DFT results

| Formula | Space group | System | Method | Remark | Calculated bandgap energy [eV] | experiment |
|---|---|---|---|---|---|---|
| ScHf3Ti2 | P-62m | - | hybrid DFT (HSE06) | - | 0.0 | - |
| Mg6SnAl | P4/mmm | - | M06-SX | - | 0.0 | - |
| MnP-type WP | Pnma | - | HISS | - | 0.0 | band gap = 0 eV (a metal, no gap) |
| Ti4PdPt3Ge4 | P-43m | - | PBEsol+DMFT | - | 0.8 | - |
| half-Heusler TiFeTe | - | - | hybrid DFT (HSE06) | - | 2.1 | - |
| Pb4Cd2S3Se3 | C2/m | +1.5% axial strain in the [010] direction | GW (G0W0@r2SCAN) | - | 1.0 | - |
| ordered Mg0.5Cd0.5S | R-3m | - | DD-PBE0 | - | 2.4 | - |
| BeCN2 | I-4m2 | -1% axial strain in the [001] direction | hybrid DFT (HSE06) | - | 5.1 | - |
| Pt5ZnSe | P4/mmm | - | AM05 | - | 0.0 | - |
| Ge2SiN4 | Imma | (001) biaxial strain, ε = -2.25% | r2SCAN+D3(BJ) | - | 2.8 | - |
| K2PbI4 | C2/m | - | AM05 | - | 2.5 | - |
| In2Se3 | Cm | - | RS-DDH | - | 1.2 | In2Se3 (α): band gap = 1.2 eV |
| ordered PtS1.75Te0.25 | R3m | - | DFT (r2SCAN) | - | 1.0 | - |
| CsNaCdO2 | C2/m | - | r2SCAN+rVV10 | - | 1.9 | - |
| Hg3Zn4Se7 | I-4m2 | cell parameters taken from Hg3Zn4S7 | hybrid DFT (HSE06) | - | 1.5 | - |
| In4GaP4Sb | Imm2 | at 6 GPa | r2SCAN+SOC | - | 0.7 | - |
| ordered Ti0.5Zr0.5 | Pmma | - | DFT (r2SCAN) | doubtful: it relaxed to a cell whose proportions differ from the given one's by over 8% | 0.0 | - |
| Rb2TeCl2Br4 | I4/m | - | hybrid DFT (HSE06) | - | 2.8 | - |
| Sc3YAl2N6 | P-3m1 | - | hybrid DFT (HSE06) | - | 1.1 | - |
| Cs3RbPd2Te4 | C2 | at 4 GPa | hybrid DFT (HSE06) | - | 1.2 | - |
| ScHBrI | R3m | - | HSE06+D3(BJ) | - | 3.1 | - |
| NbS2 | R-3m | - | PBEsol+DMFT | - | 0.0 | NbS2 (2H, P63/mmc): band gap = 0 eV (a metal, no gap) |
| CdZnAl3InO8 | Cm | - | hybrid DFT (HSE06) | - | 3.5 | - |
| LaCd5 | P6/mmm | - | DFT (LDA) | - | 0.0 | - |